Calculated properties

SnCdSi2O6 (space group C2/c), +2.4% biaxial strain in the (001) plane, other dimensions held
functional: HSE06@PBE
computed smallest direct gap: 3.974 eV

VMoC (space group P3m1), -1% biaxial strain in the (11-20) plane
functional: SevenNet-l3i5 (machine-learned potential)
energy relative to the unstrained cell: 2.469 meV/atom
mean in-plane stress, positive in tension: -3.355 GPa

Ca2OF2 (space group Cmmm), at 1.5 GPa
functional: DFT (PBEsol)
electron effective mass: 0.63 electron masses

H2CdO2, 2D sheet, +2% biaxial strain in its plane
functional: PET-OMat-S (machine-learned potential)
remark: without LO-TO splitting
highest zone-center phonon: 3778 cm⁻¹

W3S5Se, 2D sheet
functional: DFT (PBE)
computed smallest direct gap: 1.767 eV

WTiS3Se (space group P3m1), at 3 GPa
functional: rev-vdW-DF2
change in volume: -5.463 %

ordered Mg0.5Zn0.5O (space group R-3m), -0.75% uniaxial strain along [0001]
functional: HSE06@PBE
computed smallest direct gap: 4.901 eV
experiment: Mg0.5Zn0.5O (alloy, P63mc): band gap 4.5 eV (film)

PbSnSeTe (space group P4/mmm), +2.4% biaxial strain in the (001) plane
functional: DFT (PBE)
energy relative to the unstrained cell: 11.66 meV/atom
mean in-plane stress, positive in tension: 2.394 GPa

ordered CdS0.5Se0.5 (space group P3m1), +2% uniaxial strain along [0001]
functional: HSE06 hybrid DFT
computed smallest direct gap: 1.262 eV

ordered Ge0.75Sn0.25S0.5Te0.5 (space group P4/mmm), at 1.5 GPa
functional: r2SCAN meta-GGA
lattice constant a: 4.114 Å
lattice constant c: 11.51 Å
density: 5.590 g/cm³
mean distance to the nearest neighbour: 2.836 Å
shortest distance from Te to its first shell of neighbours: 2.829 Å
longest distance from Te to its first shell of neighbours: 2.927 Å

GaLiGe (space group P63mc), -1% biaxial strain in the (0001) plane
functional: DFT (PBEsol)
volume: 16.9 Å³ per atom
experiment: unstrained GaLiGe (P63mc): volume 17.07 Å³/atom (diffraction)

AuCu2Cl3 (space group P-3m1)
functional: DFT-LDA
remark: doubtful
density of states within about 0.2 eV of the Fermi level: 0.196 states/eV per atom

CdZrNi2In (space group Cmmm), +1% uniaxial strain along [001]
functional: r2SCAN meta-GGA
computed band gap: 0.00 eV

orthorhombic tridymite (silica) (space group C2221), +4.5% uniaxial strain along [010]
functional: DFT (PBEsol)
remark: doubtful
hole mass (harmonic mean over directions): 2.144 m_e

Ni5AuZn6 (space group Pmmm)
functional: DFT (PBEsol)
lattice constant a: 3.383 Å
lattice constant b: 5.351 Å
lattice constant c: 8.031 Å
density: 10.08 g/cm³
mean distance to the nearest neighbour: 2.509 Å
shortest distance from Zn to its first shell of neighbours: 2.478 Å

InGa2AlO6 (space group Cm), +0.8% biaxial strain in the (001) plane
functional: DFT (PBE)
electron effective mass: 0.23 electron masses

InGaAsSb (space group P3m1)
functional: DFT (PBEsol)
volume: 28.3 Å³ per atom

PrB6 (space group Pm-3m)
functional: MACE-MPA-0 (machine-learned potential)
shear modulus (Hill average): 88.99 GPa
Young's modulus (Hill average): 232.2 GPa
elastic constant C11: 402.3 GPa
elastic constant C12: 95.76 GPa
elastic constant C44: 60.83 GPa
Poisson's ratio (Hill average): 0.304
experiment: C11 471 GPa (single crystal, 200 K, ultrasonic), C44 67 GPa (single crystal, 200 K, ultrasonic)

Sn2Ge2SSe3 (space group Pm)
functional: PBEsol0
computed smallest direct gap: 1.979 eV

Zr3CN2 (space group Immm), +2% uniaxial strain along [001], other dimensions held
functional: DFT (PBEsol)
mean distance to the nearest neighbour: 2.290 Å
shortest distance from N to its first shell of neighbours: 2.290 Å
longest distance from N to its first shell of neighbours: 2.340 Å

VTiTa2C4 (space group P2/m)
functional: DFT (PBE)
density of states within about 0.2 eV of the Fermi level: 0.408 states/eV per atom

NiTa2Te5, 2D sheet
functional: r2SCAN meta-GGA
work function: 4.74 eV

RuGa3C4 (space group Immm)
functional: vdW-DF
remark: doubtful: it includes the strain energy of another functional's geometry
formation energy: 0.82 eV per atom

Ti2CSi (space group Pmm2), +0.8% biaxial strain in the (001) plane
functional: DFT (PBEsol)
longest distance from Ti to its first shell of neighbours: 2.209 Å
strain normal to the (001) plane: -0.535 %

YSc2AlN4 (space group I-4m2)
functional: PET-OMat-S (machine-learned potential)
volume: 11.8 Å³ per atom

Hf3TiSe8, sheet, +1% uniaxial strain in its plane, at right angles to a shortest lattice vector
functional: GLLB-SC
electron effective mass: 0.49 electron masses

rhenium hexachloride (ReCl6) (space group R-3), at 6 GPa
functional: r²SCAN+rVV10
magnetic moment: 0.14 μB per atom

zinc oxide (ZnO) (space group P63mc)
functional: DFT-LDA
electron effective mass: 0.11 electron masses
experiment: ZnO (hexagonal (C6v), P63mc): electron mass 0.28 m_e (single crystal)

ordered MoSe1.75Te0.25 (space group Pm), +4.5% biaxial strain in the (001) plane
functional: r²SCAN+rVV10
hole mass (harmonic mean over directions): 0.698 m_e

CsCl-type nickel monoaluminide
functional: rSCAN
volume: 11.7 Å³ per atom
experiment: volume 11.96 Å³/atom (diffraction)

cesium hexabromoselenate (Cs2SeBr6) (space group Fm-3m), -1% biaxial strain in the (001) plane
functional: PET-OMat-S (machine-learned potential)
volume: 38.2 Å³ per atom

B1 lanthanum monotelluride
functional: DFT-LDA
density of states within about 0.2 eV of the Fermi level: 0.699 states/eV per atom
mean Fermi velocity: 6.300 10⁵ m/s